| Crystal | Space group | System | lab value | Method | Remark | Result |
|---|---|---|---|---|---|---|
| TiMo2WFe8 | P3m1, No. 156 | - | - | PET-OMat-S (machine-learned potential) | - | bulk modulus K 167 GPa |
| hexagonal diamond (C) | - | (10-11)-oriented surface, H-capped slab of thickness 12.5 Å | - | r2SCAN | - | IP 3.1 eV |
| ordered In0.6Al0.4As | R3m, No. 160 | neutral V_Al defect (site 2 of 2), 40-site supercell | - | r2SCAN | - | computed energy of the lowest unoccupied state relative to the highest occupied state 0.000 eV |
| D022 VAl3 (100) surface | I4/mmm, No. 139 | slab thickness = 3.8 Å | - | PBEsol | doubtful: it includes the strain energy of another functional's geometry | γ_surf 2.1 J/m2 |
| ordered Hf0.5Ti0.5Ge0.5Si1.5 | - | slab model of the (100) surface, approximately 9 Å thick, indexed in the ordered unit cell, with Pd on the outermost Ge sites | - | PBE | - | density of electronic states g(E) within roughly 0.2 eV on either side of the Fermi level 0.552 states/eV per atom |
| LaGaSe3 | R3c | - | - | PBE | - | volume 32 Å3/atom |
| Sc5Al3N8 | Cmm2 | - | - | PBEsol | - | formation enthalpy -1.7 eV/atom |
| BaPd2P2 | Fmmm, No. 69 | Se_P defect (4-fold site), 1 of 12 replaced | - | PET-OMat-S (machine-learned potential) | - | ΔE_sub 0.0 eV |
| 1T-NiTe2 | P-3m1 | neutral Te-on-Ni antisite, 27-atom cell, Ni-rich | - | PW91 | doubtful: it includes the strain energy of another functional's geometry | defect formation energy 2.0 eV |
| HfTaNbC3 (110) surface | I4mm, No. 107 | slab thickness = 9.0 Å | - | r2SCAN+D3(BJ)-ATM | doubtful | vacuum work function 3.4 eV |
| ordered In0.5Ga0.5Se | P2/m, No. 10 | - | - | PBE | - | density of electronic states g(E) within roughly 0.4 eV on either side of the Fermi level 0.378 states/eV per atom |
| Na2LiTe3 | Cmcm, No. 63 | - | - | PBE | - | density of electronic states g(E) within roughly 0.4 eV on either side of the Fermi level 0.352 states/eV per atom |
| CuSnO2 | P4mm, No. 99 | atomically thin sheet, 1-layer slab | - | PBE+D3(BJ) | - | formation enthalpy -0.7 eV/atom |
| quartz (SiO2) | P3221, No. 154 | (0001)-oriented surface, slab thickness = 10.9 Å | SiO2 (amorphous): electron affinity = 0.9 eV (300 K, approximate) | HSE06@PBE | - | electron affinity (EA) 4.1 eV |
| ReRu3 | P63/mmc | - | - | optB88-vdW | doubtful: it includes the strain energy of another functional's geometry | formation enthalpy -0.1 eV/atom |
| Cd5ZnSe3Te3 | Cm, No. 8 | - | - | HSE06@PBE | - | computed widest band gap in the vicinity of the Fermi level 1.144 eV; computed energy of the lowest unoccupied state relative to the highest occupied state 1.144 eV |
| Mg4Se3Te | Cm | under -1.5% of biaxial strain in the (001) plane ({10-11} on the underlying hexagonal axes) | - | HSE06 | - | computed widest band gap in the vicinity of the Fermi level 2.891 eV; computed energy of the lowest unoccupied state relative to the highest occupied state 2.891 eV |
| In2Te5 (100) surface | I4/m, No. 87 | slab thickness = 4.0 Å | - | PBE+D3(BJ) | - | vacuum work function 5.3 eV |
| ordered Ga0.5Al0.5 (010) surface | Cm, No. 8 | slab thickness = 7.4 Å | - | PBEsol | - | vacuum work function 4.2 eV |
| TaMoS4 | P-6m2, No. 187 | - | - | LAK | - | density of electronic states g(E) within roughly 0.4 eV on either side of the Fermi level 0.313 states/eV per atom |
| ordered Mg0.25Zn0.75O | P3m1, No. 156 | F_O defect (site 1 of 4), 1 of 16 replaced | - | PBE | - | a-axis lattice constant 3.309 Å; lattice constant c 10.57 Å; mean distance between the dopant and its 4 nearest neighbours 2.192 Å; relative change in volume per atom 1.961 % |
| CsBiO3 | Pm-3m | - | - | revPBE | - | volume 18 Å3/atom |
| Al2AsSb | Cm | - | - | revPBE | doubtful: it includes the strain energy of another functional's geometry | formation enthalpy -0.3 eV/atom |
| AgCuI2 (11-20) surface | P3m1, No. 156 | slab thickness = 10.8 Å | - | HSE06 | - | computed direct band gap 2.713 eV |
| MgHf2O5 | Cmcm | (001) surface, 10.4 Å film | - | HSE06@PBE | - | computed energy gap 5.2 eV |
| ZnTe | P63mc, No. 186 | - | ZnTe (F-43m): volume = 28.22 Å³/atom (diffraction) | PBEsol | - | volume 28 Å3/atom |
| matlockite-type BaFCl | - | - | C11 = 71.9 GPa (sound velocities), C12 = 28.2 GPa (sound velocities), C13 = 31.9 GPa (sound velocities), C33 = 65.6 GPa (sound velocities) | PBE | - | arithmetic mean of the Voigt and Reuss shear moduli 18.02 GPa; Young's modulus E in the Hill approximation 47.14 GPa; elastic modulus C11 67.86 GPa; elastic modulus C12 22.57 GPa; elastic modulus C13 32.30 GPa; elastic modulus C33 57.80 GPa |
| alpha-Sn | Fd-3m | neutral Li interstitial, 32-atom cell | - | PBEsol | - | maximum change in position of a host atom 0.080 Å |
| ordered KTa0.5Nb0.5O3 | Fm-3m, No. 225 | neutral V_K defect, 40-site supercell | - | r2SCAN | - | average nearest-neighbor outward relaxation at the defect site 0.020 Å; maximum change in position of a host atom 0.152 Å |
| Ti3Co3SiGe2 | P-6, No. 174 | - | - | AM05 | - | formation enthalpy -0.7 eV/atom |
| BeAgGaS3 | P-1, No. 2 | - | - | LDA | - | hole eff. mass (directional harmonic avg.) 1.329 m_e; arithmetic mean of the Voigt and Reuss shear moduli 21.50 GPa; Young's modulus E in the Hill approximation 57.89 GPa; Hill-averaged Poisson ratio 0.346; longitudinal sound velocity vl (polycrystalline) 4.690 km/s |
| CoFe | Imma, No. 74 | - | - | LDA | doubtful: it includes the strain energy of another functional's geometry | formation enthalpy 0.0 eV/atom |